| Formula | Space group | System | experiment | Functional | Remark | Mean atomic volume [Å³ per atom] |
|---|---|---|---|---|---|---|
| CaFe2O4 | Cmcm | +2% uniaxial strain along [001] | - | SevenNet-0 (machine-learned potential) | - | 11.2 |
| cubic In$_{4}$P$_{3}$N | P-43m | - | - | GFN1-xTB (tight binding) | - | 24.2 |
| monoclinic Rb$_{12}$IClBr$_{10}$ | C2/m | - | - | PBEsol | - | 34.1 |
| rhombohedral PbZnCdGeO$_{6}$ | R3 | - | - | MACE-MPA-0 (machine-learned potential) | - | 12.3 |
| ScInAlN3 | P3m1 | +0.5% biaxial strain in the (0001) plane | - | PET-OMAD-S (machine-learned potential) | - | 10.7 |
| Zn6S5Se | P3m1 | - | - | PBEsol | - | 19.7 |
| rhombohedral Sb$_{2}$Se$_{2}$Te | R3m | +3% biaxial strain in the (0001) plane | unstrained Sb2Se2Te (R3m): volume = 28.79 Å³/atom (diffraction) | PBE+D3(BJ) | - | 28.6 |
| Nb2WCN2 | Pm | - | - | SevenNet-l3i5 (machine-learned potential) | - | 11.6 |
| rock-salt magnesium selenide | - | - | - | CHGNet 0.3.0 (machine-learned potential) | - | 20.8 |
| ZrWGe4 | P2 | - | - | PBE | - | 16.7 |
| trigonal ZrHfCN | P3m1 | +1.2% uniaxial strain along [1-100] | - | optB88-vdW | - | 12.4 |
| Sb2O3 | Fd-3m | - | volume = 17.34 Å³/atom (diffraction) | MACE-MPA-0+D3(BJ) (machine-learned potential) | - | 17.6 |
| In2Ga2SSe3 | R3m | +1.6% biaxial strain in the (0001) plane | - | PET-OMAD-S+D3(BJ) (machine-learned potential) | - | 24.8 |
| rock-salt GeS | Fm-3m | at 15 GPa | GeS (Pnma) at ambient pressure: volume = 20.54 Å³/atom (diffraction) | LDA | - | 15.9 |
| Ta6CN2 | C2/m | +2.4% biaxial strain in the (001) plane | - | r2SCAN | - | 13.8 |
| tetragonal LuSH | P4/nmm | - | - | SevenNet-0 (machine-learned potential) | - | 14.4 |
| monoclinic Ni$_{2}$Pd$_{2}$GeSi$_{3}$ | Pm | -1.5% uniaxial strain along [001] | - | MACE-MPA-0 (machine-learned potential) | - | 13.7 |
| tetragonal B$_{2}$AsSb | P-4m2 | - | - | SCAN | - | 15.7 |
| monoclinic Ge$_{9}$Si$_{2}$C$_{5}$ | Pm | at 12 GPa | - | PET-MAD-S 1.6 (machine-learned potential) | - | 13.8 |
| orthorhombic AgMo | Cmmm | -1% uniaxial strain along [001] | - | LAK | - | 17.3 |
| cubic barium yttrium niobate | Fm-3m | - | volume = 14.99 Å³/atom (diffraction) | PBE | - | 15.4 |
| PtPdGeSi | Pmn21 | - | - | LDA | - | 15.1 |
| CeOSe | F-43m | - | - | PBEsol | - | 20.1 |
| orthorhombic SnSi$_{3}$C$_{2}$Ge$_{2}$ | Pmm2 | +1.2% biaxial strain in the (100) plane | - | PET-MAD-S 1.6 (machine-learned potential) | doubtful: it relaxed to a cell whose proportions differ from the given one's by over 8% | 16.6 |